When the (11-20) surface of MgZn3O4 (P3m1) (8.1 Å film) is calculated with DFT (r2SCAN), the VBM depth below vacuum is 6.04 eV.

When MgZnO2 (R-3m) is calculated with HSE06@PBE, the theoretical largest spacing between adjacent energy levels near the Fermi level is 4.492 eV and the theoretical occupied-unoccupied gap is 4.492 eV. As measured, MgZnO2 (alloy, P63mc) has a band gap of 4.5 eV (film).

When a (11-20)-oriented ordered Sc0.5Ga0.5N surface (P3m1) (10.2-Å-thick slab) is calculated with DFT (LDA) (remark: doubtful: it includes the strain energy of another functional's geometry), the surface formation energy is 1.55 J/m².

We ran PW91 on AuPt3 (Pm-3m) and found that its theoretical bandgap energy is 0.00 eV.

When a (0001)-oriented CdSc3 surface (P63/mmc) (13.0-Å-thick slab) is calculated with WC (remark: doubtful: it includes the strain energy of another functional's geometry), the surface formation energy is 1.30 J/m².

We ran DFT (LDA) on a (100)-oriented PbSe2Sn surface (P4/nmm) (6.5-Å-thick slab) (remark: doubtful: it includes the strain energy of another functional's geometry) and found that its surface formation energy is 0.51 J/m².

When a two-dimensional crystal of GaTe is calculated with DFT (LDA), the conduction band minimum below the vacuum level is 3.54 eV.

We ran DFT (PBE) on V_O^{×} (site 1 of 4) in ordered Ba0.5Sr0.5TiO3 (P4mm) (supercell size: 30 atoms) and found that its average outward relaxation of the first-neighbor shell around the defect is 0.133 Å and its maximum displacement of a host atom from its unrelaxed position is 0.166 Å.

We ran DFT (PBE) on the (010) surface of BaSrCuO3 (Imm2) (4.0 Å film) and found that its mean density of states in a window of roughly ±0.2 eV centred on E_F is 0.794 states/eV per atom.

We ran HSEsol on a (010)-oriented ordered Si1.5Ge0.5C surface (Cc) (15.1-Å-thick slab) and found that its theoretical direct band gap is 1.018 eV.

When Sc_Rh^{×} in BRh3Sc (Pm-3m) (40-atom supercell, elemental reference states) is calculated with DFT (PBEsol) (remark: doubtful: it includes the strain energy of another functional's geometry), the E_form is 0.18 eV.

When In_Hf in Ge2HfSn (R3m) (on 1 of 7 sublattice sites) is calculated with revPBE (remark: doubtful: it includes the strain energy of another functional's geometry), the substitution energy is -0.15 eV.